Computed values

DFT-PBE run on WMo (space group Cmmm), (010) surface, 6.8 Å film finished: surface energy = 3.11 J/m2
DFT-PBEsol run on CuAl (space group R-3m, no. 166) finished: volume = 13.3 Å³/atom; vs experimental value: CuAl (C2/m): volume = 14.03 Å³/atom (diffraction)
RPBE run on Lu2MgS4 (space group I41/amd, no. 141), substitutional Cd on the Mg site (CdMg), substitution level 1/4 finished: substitution energy = 1.49 eV
DFT-r2SCAN run on Hf3CaBa2O9 (space group Amm2, no. 38) (remark: doubtful: it includes the strain energy of another functional's geometry) finished: energy of formation = -3.67 eV/atom
PBEsol+D3 run on CsCl-type RbI (space group Pm-3m), (110) surface, 9.2 Å film finished: electron affinity = 1.46 eV; vs experimental value: RbI (Fm-3m): electron affinity = 1.2 eV
MACE-MPA-0 (machine-learned potential) run on NbTaN (space group P3m1, no. 156) finished: elastic constant C44 = 33.88 GPa, Poisson's ratio (Hill average) = 0.396, longitudinal speed of sound in a polycrystal = 5.409 km/s, transverse speed of sound in a polycrystal = 2.247 km/s, elastic Debye temperature = 318.8 K
rev-vdW-DF2 run on RuAl (ruthenium aluminide), (110) film, thickness ≈ 12 Å, Zr substituted for the outermost Al finished: work function = 4.55 eV
DFT-PBEsol run on HfNbGe2O8 (space group P422) finished: volume = 10.0 Å³/atom
DFT-r2SCAN run on ordered In0.5Ga1.5O3 (space group Cm, no. 8), neutral O vacancy (VO) (site 5 of 6), vs. pure elements, 30 atoms/cell (remark: doubtful: it includes the strain energy of another functional's geometry) finished: defect formation energy = 4.88 eV
DFT-PBE run on Ge2SiN4 (space group Imma, no. 74), neutral Ge antisite on the Si site (GeSi), vs. pure elements, 28 atoms/cell finished: defect formation energy = 2.53 eV
HSE03 run on SnAlN2Br (space group I-4m2, no. 119) finished: calculated smallest direct gap = 1.355 eV
DFT-PBEsol run on MgNa2Cl4 (space group Pbam, no. 55), (100) face, t_film = 10.3 Å finished: ionization energy = 6.76 eV
DFT-r2SCAN run on Co4ZrCaSi4 (space group C2/m, no. 12), neutral Si antisite on the Co site (SiCo) (site 1 of 2), vs. pure elements, 30 atoms/cell (remark: doubtful: it includes the strain energy of another functional's geometry) finished: defect formation energy = 1.27 eV
HSE06@PBE run on Pb3SSeTe (space group I4mm, no. 107) finished: calculated band gap = 0.47 eV
DFT-r2SCAN run on GaAl2InO6 (space group R3, no. 146) finished: energy of formation = -2.57 eV/atom
PBE+D3 run on K4PCl (space group R-3m, no. 166), substitutional S on the P site (SP), substitution level 1/4 finished: density of states within about 0.4 eV of the Fermi level = 0.121 states/eV per atom
DFT-PBEsol run on NiPt3SiGe3 (space group Pm, no. 6) finished: lattice constant a = 5.555 Å, lattice constant b = 3.614 Å, lattice constant c = 6.031 Å, β of the conventional cell = 90.21 °
DFT (LDA) run on β-tin, (110) face, t_film = 10.5 Å finished: density of states within about 0.2 eV of the Fermi level = 0.558 states/eV per atom
LAK run on Ni2LaSiGe (space group Fmm2, no. 42) (remark: doubtful: it includes the strain energy of another functional's geometry) finished: energy of mixing from LaNi2Ge2 and LaNi2Si2 in the I4/mmm structure = 1.680 meV/atom
DFT-PBEsol run on ordered Hf0.5Zr0.5 (space group P-6m2, no. 187), (11-20) face, t_film = 9.5 Å finished: surface energy = 1.93 J/m2
B3LYP run on vacancy-ordered double perovskite cesium hexachlorostannate (space group Fm-3m, no. 225) finished: calculated band gap = 4.19 eV; vs experimental value: optical gap = 3.97 eV (cubic vacancy-ordered double perovskite, powder, UV-visible reflectance/absorption)
MS2 run on Zr2HfN3 (space group P-3m1, no. 164) finished: density of states within about 0.4 eV of the Fermi level = 0.303 states/eV per atom
optB88-vdW run on HfTi5N6 (space group C2/m) finished: density of states within about 0.4 eV of the Fermi level = 0.404 states/eV per atom
DFT-PBEsol run on MoHfN2 (space group P3m1, no. 156), substitutional W on the Hf site (WHf), substitution level 1/9 finished: lattice constant a = 2.964 Å, lattice constant c = 5.502 Å, mean distance from the doped site to its 6 nearest neighbours = 2.171 Å, change in volume per atom = -0.693 %
GFN1-xTB (tight binding) run on CSi11 (space group Pmm2) (remark: doubtful: so small a gap may close between the k-points) finished: calculated band gap = 0.02 eV
r²SCAN+rVV10 run on alpha-VSr2O4, (001) face, t_film = 12.6 Å finished: work function = 2.05 eV
HSEsol run on chalcopyrite TlCuSe2, (110) face, t_film = 6.2 Å finished: electron affinity = 4.68 eV
bond-order (force field) run on Cd5Se4Te (space group I-4m2) finished: bulk modulus = 50 GPa
rev-vdW-DF2 run on ordered Hf0.25Zr0.75Se2 (space group P-3m1, no. 164), sheet, 2-layer-thick film finished: electron affinity = 5.42 eV
r²SCAN+rVV10 run on SnTiSSe3 (space group Pm, no. 6) finished: density of states within about 0.2 eV of the Fermi level = 0.231 states/eV per atom
DFT-PBE run on GeSiO4 (space group C2221) finished: lattice constant a = 7.173 Å, lattice constant b = 7.180 Å, lattice constant c = 7.110 Å
DFT-PBE run on ordered Na0.75Li0.25S (space group P-6m2, no. 187) (remark: doubtful: it includes the strain energy of another functional's geometry) finished: energy of formation = -0.84 eV/atom